{"formula": "AgZnPO4", "sg": "I-4", "case": "+0.8% biaxial strain in the (001) plane", "xc": "DFT-PBEsol", "energy relative to the unstrained cell [meV/atom]": 0.248, "mean in-plane stress, positive in tension [GPa]": 0.406}
{"formula": "NaZnSH", "sg": "R-3m", "case": "on the lattice of NaZnSeH", "xc": "DFT-PBEsol", "remark": "without LO-TO splitting", "highest zone-center phonon frequency [cm-1]": 1573}
{"formula": "LiZrRhSi", "sg": "F-43m, no. 216", "xc": "DFT (LDA)", "remark": "doubtful", "hole mass (harmonic mean over directions) [m_e]": 0.951}
{"formula": "HfTi2AlC4", "sg": "Pmmm, no. 47", "case": "constrained to the HfZr2AlC4 lattice", "xc": "LAK", "computed band gap [eV]": 0.0}
{"formula": "Cu3CeBi2", "sg": "P-3m1, no. 164", "xc": "DFT-HSE06", "formation energy [eV/atom]": -0.3}
{"formula": "ScAgPb", "sg": "F-43m, no. 216", "xc": "DFT-PBEsol", "elastic constant C44 [GPa]": 42.48, "Poisson's ratio (Hill average)": 0.317, "longitudinal speed of sound in a polycrystal [km/s]": 3.735, "transverse speed of sound in a polycrystal [km/s]": 1.933, "elastic Debye temperature [K]": 225.9}
{"formula": "Pb3S2Se", "sg": "I4/mmm, no. 139", "case": "under 4 GPa", "xc": "DFT-PBEsol", "remark": "without LO-TO splitting", "highest zone-center phonon frequency [cm-1]": 204}
{"formula": "ordered Sc0.5Ga0.5N", "sg": "P2/m, no. 10", "case": "(100) in-plane biaxial strain of +2.4%", "xc": "DFT-r2SCAN", "volume [Å³/atom]": 11}
{"formula": "MgYGaGe2", "sg": "P3m1", "xc": "DFT (LDA)", "formation energy [eV/atom]": -0.5}
{"formula": "Ba2BiSbO6", "sg": "R-3", "xc": "DFT-HSE06", "computed band gap [eV]": 2.9}
{"formula": "Ag", "sg": "Fm-3m", "case": "+1.5% biaxial strain in the (110) plane, other dimensions held", "xc": "DFT-HSE06", "computed band gap [eV]": 0.0, "experimental value": "unstrained Ag (Fm-3m): band gap 0 eV (a metal, no gap)"}
{"formula": "SrAu3Ag2", "sg": "P6/mmm, no. 191", "xc": "DFT-PBEsol", "density of states within about 0.2 eV of the Fermi level [states/eV per atom]": 0.373, "shear modulus (Hill average) [GPa]": 35.91, "Young's modulus (Hill average) [GPa]": 96.27, "elastic constant C11 [GPa]": 146.7, "elastic constant C12 [GPa]": 70.32, "elastic constant C13 [GPa]": 74.74}
{"formula": "B2 VRu", "sg": "Pm-3m", "case": "+3% uniaxial strain along [111]", "xc": "DFT-PBEsol", "density of states within about 0.2 eV of the Fermi level [states/eV per atom]": 1.629, "mean Fermi velocity [10⁵ m/s]": 2.977, "energy relative to the unstrained cell [meV/atom]": 9.556, "uniaxial stress, positive in tension [GPa]": 7.829}
{"formula": "ordered In0.5Ga0.5S0.5Se0.5", "sg": "P63mc, no. 186", "xc": "SG4", "remark": "doubtful", "mean electronic relative permittivity": 7.120, "long-wavelength refractive index (mean over directions)": 2.668}
{"formula": "Na2MnSnSe4", "sg": "I-4, no. 82", "xc": "HSE12", "largest spin moment on one atom [μB]": 4.455}
{"formula": "In2Bi2Se5", "sg": "P-3m1, no. 164", "case": "(0001) in-plane biaxial strain of -1.5%", "xc": "HSE06+D3(BJ)", "volume [Å³/atom]": 25}
{"formula": "Ti2GeC", "sg": "R3m", "xc": "DFT-HSE06", "remark": "without LO-TO splitting", "highest zone-center phonon frequency [cm-1]": 655}
{"formula": "Au2GeSb", "sg": "R-3m, no. 166", "xc": "DFT-r2SCAN", "density of states within about 0.2 eV of the Fermi level [states/eV per atom]": 0.421, "mean Fermi velocity [10⁵ m/s]": 11.01, "Drude plasma energy (mean over directions) [eV]": 9.039, "Drude plasma energy (in the basal plane) [eV]": 9.242, "Drude plasma energy (along c) [eV]": 8.617, "resistivity times mean free path, ρλ (mean over directions) [10⁻¹⁶ Ω m²]": 8.028}
{"formula": "SrSbAsO6", "sg": "P312, no. 149", "xc": "DFT-r2SCAN", "remark": "doubtful", "hole mass (harmonic mean over directions) [m_e]": 4.452}
{"formula": "Mg5ZnO6", "sg": "P-6m2", "xc": "BLYP", "computed smallest direct gap [eV]": 3.162}
{"formula": "La3P2S", "sg": "P-3m1", "xc": "DFT-r2SCAN", "phonon-limited resistivity at 300 K [μΩ cm]": 22}
{"formula": "LiTiRhPb", "sg": "F-43m, no. 216", "case": "+1% uniaxial strain parallel to [001]", "xc": "DFT-PBEsol", "lowest optical phonon at the zone centre (negative if imaginary) [cm⁻¹]": 163.2, "mean electronic relative permittivity": 22.86, "long-wavelength refractive index (mean over directions)": 4.782}
{"formula": "ordered AlTeBr0.5I0.5", "sg": "P1, no. 1", "xc": "AFQMC", "cohesive energy [eV/atom]": 3.233}
{"formula": "L10 IrMn", "sg": "P4/mmm", "case": "+1.5% uniaxial strain along [001]", "xc": "DFT-r2SCAN", "mean transverse strain [%]": -0.499}
{"formula": "Mn2CoGe", "sg": "F-43m", "case": "+1.5% uniaxial strain along [001], other dimensions held", "xc": "CHGNet 0.3.0 (machine-learned potential)", "remark": "without LO-TO splitting", "highest zone-center phonon frequency [cm-1]": 156}
{"formula": "ZrTa2Si2", "sg": "P4/mbm, no. 127", "xc": "DFT-PBEsol", "formation energy [eV/atom]": -0.7}
{"formula": "TiV", "sg": "Pm-3m, no. 221", "xc": "DFT-HSE06", "remark": "not the ground state; doubtful: it includes the strain energy of another functional's geometry", "formation energy [eV/atom]": 0.2}
{"formula": "Ba2SH2", "sg": "P-3m1, no. 164", "xc": "DFT-HSE06", "computed band gap [eV]": 3.1}
{"formula": "Sn5SSe2Te2", "sg": "R3m", "xc": "MACE-MPA-0 (machine-learned potential)", "volume [Å³/atom]": 29}
{"formula": "ZrAgZn4", "sg": "F-43m", "xc": "vdW-DF-C09", "density of states within about 0.2 eV of the Fermi level [states/eV per atom]": 0.664}
{"formula": "Ti2PtIn", "sg": "P4/mmm, no. 123", "xc": "DFT-PBEsol", "remark": "without LO-TO splitting", "highest zone-center phonon frequency [cm-1]": 292}
{"formula": "rock-salt GaN", "case": "(111) in-plane biaxial strain of -3%", "xc": "TM", "volume [Å³/atom]": 9, "experimental value": "unstrained GaN (P63mc): volume 11.52 Å³/atom (diffraction)"}